{"formula": "K2Ti2O3Se2", "sg": "C2/m", "xc": "r2SCAN shifted to the HSE06 gap", "n (E ∥ a, λ = 589 nm)": 2.13, "real part of the refractive index for E ∥ b at 589 nm": 2.16, "index of refraction at 589 nm for light polarized perpendicular to the ab-plane": 2.85}
{"formula": "Mg4Ir7Ge6", "sg": "Im-3m", "xc": "r²SCAN", "remark": "metallic, and in good metals electrons carry most of the heat", "bulk/shear modulus ratio": 2.13, "compressional wave velocity [km s⁻¹]": 4.95, "transverse speed of sound [km s⁻¹]": 2.66, "average sound velocity [km s⁻¹]": 2.97, "T_Debye [K]": 354, "minimum lattice thermal conductivity [W/mK]": 0.92}
{"formula": "KAc5S8", "sg": "I-4", "xc": "r2SCAN+rVV10", "number of 3p electrons per potassium atom in filled states": 6.0, "normalized first moment of the occupied K 3p projected density of states about the VBM [eV]": -12.42, "number of 6d electrons per actinium atom in filled states": 1.8, "number of 5f electrons per actinium atom in filled states": 0.5, "normalized first moment of the occupied Ac 5f projected density of states about the VBM [eV]": -2.46, "number of 3p electrons per sulfur atom in filled states": 4.7}
{"formula": "BaAu2Zn4", "sg": "Pnma", "xc": "r²SCAN", "mean Bader basin volume V_Bader of Ba [Å^3]": 26.8, "mean Bader basin volume V_Bader of Au [Å^3]": 26.3, "mean Bader basin volume V_Bader of Zn [Å^3]": 16.1}
{"formula": "Li2AgSnF8", "sg": "Cmmm", "xc": "HSE", "highest Ag on-site moment magnitude within atom-centered spheres [μ_B]": 0.59, "highest F on-site moment magnitude within atom-centered spheres [μ_B]": 0.12}
{"formula": "SrMg10Zn2", "sg": "Fmmm", "xc": "r²SCAN", "formation enthalpy [eV per atom]": -0.07}
{"formula": "La2In3SnTe6", "sg": "C2/m", "xc": "r2SCAN+rVV10", "calculated fundamental gap including spin–orbit effects [eV]": 0.00}
{"formula": "CaGeSeO6", "sg": "P-31c", "xc": "r2SCAN+SOC", "valence-band spin splitting [meV]": 0.00, "k-linear spin-splitting coefficient of the valence band [eV Å]": 0.00, "CB spin splitting [meV]": 0.00, "conduction band spin splitting parameter αc [eV Å]": 0.00}
{"formula": "C13H7F4N", "sg": "P2_1", "xc": "r2SCAN+rVV10", "shortest C–H distance [Å]": 1.08, "shortest C–N distance [Å]": 1.28, "shortest C–F distance [Å]": 1.34, "first-neighbor distance r(C–C) [Å]": 1.38}
{"formula": "K3TlMn2Br8", "sg": "P-3m1", "xc": "HSE", "highest Mn on-site moment magnitude within atom-centered spheres [μ_B]": 4.36}
{"formula": "IrSi2", "sg": "Cmce", "case": "193Ir Mössbauer spectrum", "xc": "r²SCAN", "isomeric shift of iridium referred to Ir metal [mm/s]": 0.80}
{"formula": "Pr2OSe2", "sg": "P21/c", "experimental value": "volume = 23.31 Å³/atom (diffraction)", "xc": "r²SCAN", "mean atomic volume [Å³ per atom]": 24.1}
{"formula": "NiCrSe4", "sg": "P2/m", "xc": "r2SCAN+rVV10", "mean Bader basin volume V_Bader of Ni [Å^3]": 10.5, "mean Bader basin volume V_Bader of Cr [Å^3]": 10.2, "mean Bader basin volume V_Bader of Se [Å^3]": 23.8}
{"formula": "NiIrSn2", "sg": "P-3m1", "xc": "r²SCAN", "number of 3d electrons per nickel atom in filled states": 8.9, "occupied Ni 3d band centre relative to EF [eV]": -1.91, "number of 5d electrons per iridium atom in filled states": 8.2, "occupied Ir 5d band centre relative to EF [eV]": -2.67, "number of 5s electrons per tin atom in filled states": 1.5, "occupied Sn 5s band centre relative to EF [eV]": -7.63}
{"formula": "ZrTa2C2", "sg": "Immm", "xc": "r²SCAN", "Zr 4d contribution to N(EF) in states per eV per Zr atom": 0.32, "Ta 5d contribution to N(EF) in states per eV per Ta atom": 0.47, "C 2p contribution to N(EF) in states per eV per C atom": 0.070}
{"formula": "MgAuAl", "sg": "P-62m", "xc": "r²SCAN", "optical dielectric constant (real part, 633 nm)": -22, "imaginary permittivity ε″ at 633 nm": 14}
{"formula": "FeRh6Zn5", "sg": "Immm", "xc": "r²SCAN", "shortest Fe–Rh distance [Å]": 2.57, "shortest Rh–Zn distance [Å]": 2.57}
{"formula": "MoRu2B4", "sg": "Immm", "xc": "r²SCAN", "mean atomic volume [Å³ per atom]": 9.2}
{"formula": "triiron aluminide", "sg": "Immm", "xc": "r²SCAN", "reflectivity (450 nm) [%]": 49, "reflectivity (550 nm) [%]": 55, "reflectivity (633 nm) [%]": 55, "reflectivity (650 nm) [%]": 55}
{"formula": "Ni4Mo4O17(O2)", "sg": "P1", "xc": "r2SCAN+U", "spacing between the uppermost valence band and the next one of like spin [eV]": 0.10}
{"formula": "YSc2As", "sg": "Cmcm", "xc": "r²SCAN", "shortest Sc–As distance [Å]": 2.79, "shortest Y–As distance [Å]": 2.99}
{"formula": "CaHgSn", "sg": "P63mc", "xc": "r²SCAN", "interband part of Im ε(ω) at a photon energy of 3 eV": 14, "interband part of Im ε(ω) at a photon energy of 5 eV": 4.7}
{"formula": "TiFeSi", "sg": "Amm2", "xc": "r²SCAN", "net magnetic moment μ [Bohr magnetons per atom]": 0.00}
{"formula": "LaAg3Ga", "sg": "Cmcm", "xc": "r²SCAN", "formation enthalpy [eV per atom]": -0.28}
{"formula": "Co2Pd9Au", "sg": "P4/mmm", "xc": "r²SCAN", "density of states at the Fermi level [per eV per atom]": 0.92}
{"formula": "BaBiCuTe3", "sg": "P2_1/m", "xc": "r2SCAN+rVV10", "Vzz(Ba) [×10²¹ V/m²]": -3.31, "η of the EFG at Ba": 0.66, "magnitude of CQ(Ba) [MHz]": 18.9, "highest zero-field quadrupole resonance frequency of the Ba nuclei [MHz]": 10.1, "Vzz(Bi) [×10²¹ V/m²]": -13.0, "η of the EFG at Bi": 0.33}
{"formula": "antimony trichloride difluoride", "sg": "I-4", "xc": "r2SCAN+rVV10", "shortest Sb–F distance [Å]": 1.88, "shortest Sb–Cl distance [Å]": 2.29}
{"formula": "SnBiP", "sg": "C2/m", "xc": "r2SCAN+rVV10", "lightness in the CIE L*a*b* color space": 86, "a* coordinate in CIELAB color space": 0.00, "CIE b*": 2, "CIELAB chroma": 2}
{"formula": "Cu7Ag", "sg": "Fmmm", "xc": "r²SCAN", "elastic modulus c11 [GPa]": 242, "elastic modulus c12 [GPa]": 135, "elastic modulus c13 [GPa]": 83.4, "elastic modulus c22 [GPa]": 185, "elastic modulus c23 [GPa]": 138, "elastic modulus c33 [GPa]": 233}
{"formula": "Fe3Pt", "sg": "I4/mmm", "experimental value": "Fe3Pt (Cu3Au (L1_2) type, ordered, Pm-3m): saturation moment per atom = 2.2 μB (extrapolated to 0 K, magnetization)", "xc": "r²SCAN", "spontaneous magnetization [T]": 2.06, "spin polarization of the density of states at the Fermi level [%]": -48}
{"formula": "C24H28B2N16O2Sr", "sg": "P-1", "xc": "r2SCAN+rVV10", "mean atomic volume [Å³ per atom]": 10.4}
{"formula": "ordered Cs0.5Na0.5AgPo", "sg": "P-3m1", "xc": "r2SCAN+rVV10", "average net Bader charge per Cs atom [e]": 0.73, "average net Bader charge per Na atom [e]": 0.83, "average net Bader charge per Ag atom [e]": -0.06, "average net Bader charge per Po atom [e]": -0.72}